Computed values

| Formula | Space group | Case | Method | Remark | Result | experiment |
|---|---|---|---|---|---|---|
| ScCuSiTe₄ | I-4 | - | r2SCAN | - | CBM effective mass 1.01 m_0 | - |
| YGaF6 | Fm-3m | - | PBEsol | - | isotropic shear modulus μ (Hill approximation) 39.28 GPa; Hill-averaged Young's modulus 103.5 GPa; elastic stiffness constant C11 238.1 GPa; elastic stiffness constant C12 23.01 GPa; elastic stiffness constant C44 16.85 GPa | - |
| Cu₂SiS₃ | Cmc2₁ | - | PBE0-1/3 | - | average volume per atom 17.8 Å³/atom | - |
| MnTi₇Ge₄ | C2/m | +0.8% biaxial strain in the (001) plane | OFR2 | - | electronic density of states near the Fermi level (within about 0.4 eV) 0.726 states/eV per atom | - |
| Hf4ZnGaN2 | P-6m2 | - | PBEsol | - | electronic density of states near the Fermi level (within about 0.2 eV) 0.305 states/eV per atom; isotropic shear modulus μ (Hill approximation) 102.5 GPa; Hill-averaged Young's modulus 254.3 GPa; elastic stiffness constant C11 302.4 GPa; elastic stiffness constant C12 88.07 GPa; elastic stiffness constant C13 108.4 GPa | - |
| zinc blende boron monophosphide | - | - | HSE06 | doubtful: it includes the strain energy of another functional's geometry | enthalpy of formation -0.49 eV/atom | formation enthalpy = -115.5 kJ/mol, or -0.5985 eV/atom (cubic, 298 K) |
| zinc indium selenide | P-42m | - | LDA | - | average volume per atom 25.6 Å³/atom | ZnIn2Se4 (I-4): volume = 26.60 Å³/atom (diffraction) |
| tetragonal CHN | - | at 6 GPa | HSE06+D3 | - | theoretical E_g^dir 7.311 eV | - |
| ordered Na₀.₅Li₀.₅SnBr₃ | R3 | - | LDA | - | CBM effective mass 0.81 m_0 | - |
| Co₂TaTiSi₂ | Amm2 | -3.6% biaxial strain in the (010) plane | MS1 | - | electronic density of states near the Fermi level (within about 0.2 eV) 0.770 states/eV per atom; strain energy per atom 14.37 meV atom⁻¹; direction-averaged in-plane stress σ_ip (positive for tension) -4.043 GPa | - |
| PtPd2Mg | P4/mmm | - | PBEsol | - | elastic stiffness constant C13 151.8 GPa; elastic stiffness constant C33 220.3 GPa; elastic stiffness constant C44 91.05 GPa; Poisson's ratio (Hill) 0.343; v_L (polycrystal) 4.563 km s⁻¹; transverse elastic wave velocity in the polycrystal 2.232 km s⁻¹ | - |
| TaMnIrAl | F-43m | +1.5% uniaxial strain along [111], other dimensions held | HSE06 | - | frequency of the lowest Γ-point optical mode (negative values denote imaginary frequencies) 168.7 1/cm | - |
| GaAl₂YN₄ | Pm | - | SevenNet-0 (machine-learned potential) | without LO-TO splitting | maximum zone-center phonon frequency (no LO-TO splitting) 686 1/cm | - |
| Ta₂HfSnS₈ | P2/m | - | BEEF-vdW | - | electronic density of states near the Fermi level (within about 0.4 eV) 0.410 states/eV per atom | - |
| scandium monogermanide | Cmcm | +0.8% biaxial strain in the (001) plane | HSE06 | - | electronic density of states near the Fermi level (within about 0.2 eV) 0.383 states/eV per atom; Fermi velocity averaged over the Fermi surface 5.921 10⁵ m/s; strain energy per atom 1.593 meV atom⁻¹; direction-averaged in-plane stress σ_ip (positive for tension) 1.602 GPa | - |
| LaMgNS | P4/mmm | - | LDA | - | enthalpy of formation -1.41 eV/atom | - |
| GaSc₂N₃ | Pmmm | on the lattice of Sc2InN3 | r2SCAN | - | theoretical band-gap energy 0.93 eV | - |
| Zn₂NbTi | P4/mmm | - | PBEsol | - | K_0 142 GPa | - |
| ZnCd₂O₃ | Cc | at 10 GPa | HSE06 | - | theoretical E_g^dir 2.871 eV | - |
| Ti4N3 | Cmmm | -2.25% uniaxial strain along [010] | PBEsol | - | electronic density of states near the Fermi level (within about 0.2 eV) 0.488 states/eV per atom; strain energy per atom 6.108 meV atom⁻¹; uniaxial stress (tension positive) -8.393 GPa | - |
| Hg₃Pt₂Sr | P6/mmm | - | r2SCAN | without LO-TO splitting | maximum zone-center phonon frequency (no LO-TO splitting) 167 1/cm | - |
| OsFrF₆ | R-3m | -1% biaxial strain in the (10-10) plane | r²SCANh | - | maximum local spin moment 1.707 μB; strain energy per atom 0.384 meV atom⁻¹; direction-averaged in-plane stress σ_ip (positive for tension) -0.326 GPa | - |
| WNbSbP | Imm2 | - | PBEsol | - | frequency of the lowest Γ-point optical mode (negative values denote imaginary frequencies) 127.5 1/cm; electron-phonon interaction constant lambda 0.340; mean free path l_e of conduction electrons at 300 K 7.124 nm | - |
| Sn₂RbCsO₃ | R-3m | -0.8% biaxial strain in the (10-10) plane | PET-OMAD-S (machine-learned potential) | - | strain energy per atom 0.589 meV atom⁻¹; direction-averaged in-plane stress σ_ip (positive for tension) -0.467 GPa | - |
| half-Heusler RhHfSb | F-43m | - | rSCAN | - | enthalpy of formation -1.05 eV/atom | - |
| Y₃CdN | Pmmm | - | WC | - | electronic density of states near the Fermi level (within about 0.2 eV) 0.761 states/eV per atom | - |
| LiZrHf₂N | P4/mmm | - | HSE06 | - | frequency of the lowest Γ-point optical mode (negative values denote imaginary frequencies) 115.9 1/cm | - |
| LaPdZnSi2 | I-4m2 | on the lattice of LaPdZnGe2 | HSE06 | - | theoretical band-gap energy 0.00 eV | - |
| In2VAsO8 | Amm2 | - | optB88-vdW | - | directionally averaged hole effective mass (harmonic mean) 2.071 m_0 | - |
| lanthanum(II) bromide | R3m | -1.2% biaxial strain in the (0001) plane | LDA | doubtful: the average over energy may be far from the value at the Fermi level itself, and can even change the other way | electronic density of states near the Fermi level (within about 0.2 eV) 1.465 states/eV per atom | - |
| Al₂Hg₂Sr | I4/mmm | - | PBEsol+D3(BJ) | - | electronic density of states near the Fermi level (within about 0.2 eV) 0.349 states/eV per atom | - |
| ZrAu | P4/nmm | - | N12 | - | enthalpy of formation -0.51 eV/atom | - |